DFT results

r2SCAN+rVV10 run on K2EuSiSe5 (P21/c) finished: theoretical min. direct gap = 0.43 eV; vs measured: band gap = 2.0 eV (monoclinic)
r2SCAN+D4 run on rhodochrosite (MnCO3) (R-3c) finished: stiffness matrix element C33 = 128 GPa, stiffness matrix element C44 = 43.5 GPa, stiffness matrix element C66 = 62.9 GPa; vs measured: C33 = 133 GPa (Brillouin scattering), C44 = 44.5 GPa (Brillouin scattering), C66 = 66 GPa (Brillouin scattering)
r2SCAN0 run on B2 TiCo (Pm-3m) finished: isotropic shear modulus = 115 GPa, orientation-averaged Young's modulus = 276 GPa, aggregate Poisson's ratio = 0.198, stiffness matrix element C11 = 290 GPa, stiffness matrix element C12 = 83.3 GPa, stiffness matrix element C13 = 83.3 GPa; vs measured: shear modulus = 54 GPa, Young's modulus = 143 GPa, C11 = 203 GPa (rectangular parallelepiped resonance), C12 = 129 GPa (rectangular parallelepiped resonance)
PBE run on cubic SrF2 (Fm-3m) finished: highest Γ-point phonon frequency including LO-TO splitting = 366 cm⁻¹, LO(Γ) frequency = 366 cm⁻¹; vs measured: zone-centre LO phonon = 374 cm⁻¹ (infrared absorption)
SCAN run on Ag2In2GeSe6 (Cc) finished: lattice parameter a = 12.842 Å, lattice constant b = 7.567 Å, lattice parameter c = 12.781 Å, interaxial angle β = 109.53 degrees; vs measured: a = 12.692, b = 7.492, c = 12.644 Å (on the paper's own axes)
r2SCAN+D4 run on Cr2O3 (R-3c) finished: theoretical VBM–CBM gap = 2.59 eV; vs measured: band gap = 3.4 eV
r2SCAN, Reuss's bound at 300 K run on InNbO4 (P2/c) finished: bulk modulus B = 177 GPa; vs measured: bulk modulus = 179 GPa (wolframite)
r2SCAN0 run on EuPd2Si2 (I4/mmm) (remark: in its own antiferromagnetic order) finished: total magnetic moment per atom = 0.00 μ_B/atom
RPBE run on calomel (HgCl) (remark: it relaxed far from the starting structure) finished: lattice parameter a = 5.645 Å, lattice parameter c = 11.294 Å; vs measured: a = 4.482, c = 10.91 Å (β)
AM05 run on L12 CrPt3 (Pm-3m) finished: atomic volume = 14.3 Å3/atom; vs measured: volume = 14.52 Å³/atom (diffraction)
LDA run on Ba(N3)2 (P21/m) finished: high-frequency dielectric constant ε∞ = 3.31
revPBE run on rock-salt LaN finished: theoretical min. direct gap = 0.08 eV
r2SCAN+D3 run on AgAuTe4 (P2/c) (remark: the same as without the splitting, since it is a metal in r²SCAN+D3) finished: highest Γ-point phonon frequency including LO-TO splitting = 173 cm⁻¹
rVV10 run on tetragonal PbTiO3 finished: theoretical VBM–CBM gap = 1.88 eV
HSEsol run on xenotime YbPO4 finished: atomic volume = 11.4 Å3/atom; vs measured: volume = 11.52 Å³/atom (diffraction)
PBE0 run on NaInSe2 (R-3m), single point on the r2SCAN geometry finished: theoretical VBM–CBM gap = 2.50 eV
optB86b-vdW run on rock-salt AgF (Fm-3m) finished: ΔEf = -0.97 eV per atom; vs measured: formation enthalpy = -204.6 kJ/mol (298 K)
BEEF-vdW run on CeRu2Si2 (I4/mmm) finished: isotropic shear modulus = 76.4 GPa, orientation-averaged Young's modulus = 194 GPa, aggregate Poisson's ratio = 0.271, stiffness matrix element C11 = 243 GPa, stiffness matrix element C12 = 130 GPa, stiffness matrix element C13 = 82.1 GPa; vs measured: C11 = 214.5 GPa (tetragonal ThCr2Si2-type, 300 K, elastic constants reported in earlier work), C12 = 67 GPa (tetragonal ThCr2Si2-type, 300 K, elastic constants reported in earlier work), C13 = 80.6 GPa (tetragonal ThCr2Si2-type, 300 K, elastic constants reported in earlier work)
HSEsol run on SbSBr (Pnma) finished: theoretical VBM–CBM gap = 2.35 eV; vs measured: optical gap = 2.2 eV (approximate, light absorption)
HSE06+D3 run on HoNiSb (F-43m) finished: ΔEf = -1.17 eV per atom
PBE+D3 run on LaFe4Sb12 (Im-3) finished: bulk modulus B = 98 GPa; vs measured: bulk modulus = 89 GPa (skutterudite, 298 K, 99% dense)
DD-RSH-CAM with spin-orbit coupling run on CsSnI3 (Pnma), structure relaxed with r2SCAN+rVV10 (remark: it relaxed far from the starting structure) finished: theoretical VBM–CBM gap = 0.97 eV
rVV10, Reuss's bound, as under hydrostatic pressure run on PdCrO2 delafossite finished: bulk modulus B = 157 GPa
HSE06+D3 run on Ba2In2Se5 (Pbca) finished: theoretical min. direct gap = 2.42 eV